DFT results

KGaGeS4 in I-4; HISS; theoretical band gap: 4.65 eV
Co2FeSn4 in I4/mmm; r2SCAN (remark: doubtful); elastic constant C44: 17.42 GPa; Poisson's ratio (Hill average): 0.400; longitudinal speed of sound in a polycrystal: 3.735 km/s; transverse speed of sound in a polycrystal: 1.526 km/s; elastic Debye temperature: 198.4 K
MgGeN2 in P3m1; r2SCAN; volume: 11.9 Å³/atom
C2Lu3 in P-3m1; PBEsol; lowest optical phonon at the zone centre (negative if imaginary): 52.24 cm⁻¹
HgLi2SiTe4 in I-42m; r2SCAN; density: 5.109 g/cm³; mean distance to the nearest neighbour: 2.620 Å; lattice constant a: 6.228 Å; lattice constant c: 12.62 Å; mean distance from the Li site to its 4 nearest neighbours: 2.727 Å
Ba2GaO6Ta in P4/mmm; PBEsol; shear modulus (Hill average): 102.7 GPa; Young's modulus (Hill average): 254.6 GPa; elastic constant C11: 332.3 GPa; elastic constant C12: 103.0 GPa; elastic constant C13: 100.0 GPa
AlFeNiTa in F-43m; PBEsol; density of states within about 0.2 eV of the Fermi level: 0.920 states/eV per atom; mean Fermi velocity: 2.377 10⁵ m/s; spin polarisation near the Fermi level: 2.37 %; shear modulus (Hill average): 67.15 GPa; Young's modulus (Hill average): 179.9 GPa; elastic constant C11: 229.9 GPa
K2Se in Fdd2; SCAN; theoretical smallest direct gap: 2.468 eV
MoSe2 in P4_2/mnm; LDA (remark: without LO-TO splitting); highest zone-center phonon: 290 cm-1 [experimental value: MoSe2 (monolayer, P63/mmc): highest zone-centre phonon = 355.1 cm⁻¹ (monolayer, 4 K, near-resonant Raman)]
Mg2LaInSi in I4mm; PET-OMat-S (machine-learned potential) (remark: without LO-TO splitting); highest zone-center phonon: 293 cm-1
B2PAs in Pmc21, +2.4% biaxial strain in the (001) plane; PBEsol+D3(BJ); energy relative to the unstrained cell: 18.43 meV/atom; mean in-plane stress, positive in tension: 9.649 GPa
Au2LiSi in Fm-3m; AM05; formation energy: -0.31 eV/atom
AcCsSeTe in R3m, ε_[11-20] = +0.5%, uniaxial; HISS; theoretical smallest direct gap: 3.302 eV
MgScZr2 in I-4m2; LDA; density of states within about 0.2 eV of the Fermi level: 1.089 states/eV per atom; mean Fermi velocity: 2.529 10⁵ m/s
C3GeSi4 in Pmm2, P = 3 GPa; HSE06 (remark: without LO-TO splitting); highest zone-center phonon: 817 cm-1
FePd in I4_1/amd; OFR2; magnetic moment: 1.66 μB/atom [experimental value: Fe0.5Pd0.5 (alloy, Fm-3m): saturation moment per atom = 1.586 μB]